Calculated properties

With DFT (PBE), we obtain for inverse spinel NiFe2O4 (space group Imma) a spin moment of Ni of 1.39 μB and a spin moment of Fe of 3.53 μB. Measurements on NiFe2O4 (Fd-3m) find an ordered moment of 4.73 μB (for Fe, octahedral site, neutron diffraction). Measurements on NiFe2O4 (inverse spinel, Fd-3m) find an ordered moment of 2.22 μB (for Ni, neutron diffraction). With LAK, we obtain for Ni3V2O8 (space group Cmce) a spin moment of Ni of 1.67 μB. As measured, Ni3V2O8 (Cmce) has an ordered moment of 2.4 μB (single crystal, for Ni, 0.1 K, single-crystal neutron diffraction). Calculations on γ′-Ni3Al (space group Pm-3m) with LAK yield a spin moment of Ni of 0.49 μB. Experiment gives it an ordered moment of 0.075 μB (cubic Cu3Au type (L1_2), for Ni, magnetisation). With r2SCAN meta-GGA, we obtain for tetragonal NiTa2O6 (space group P4_2/mnm) a spin moment of Ni of 1.66 μB. Measurements on it find an ordered moment of 1.93 μB (for Ni, at 2 K, by neutron diffraction, on a powder). With optB88-vdW, we obtain for hexagonal Nd3Ni13B2 (space group P6/mmm) (remark: 4f moments left out) a spin moment of Ni of 0.24 μB. With AM05, we obtain for 1T-NiTe2 a spin moment of Ni of 0.00 μB. Calculations on cubic Ba2NiWO6 (space group Fm-3m) with r2SCAN meta-GGA yield a spin moment of Ni of 1.68 μB. Measurements on it find an ordered moment of 2.3 μB (perovskite, for Ni, neutron diffraction). Calculations on CaCu5-type LaNi5 (space group P6/mmm) with BLYP yield a spin moment of Ni of 0.36 μB.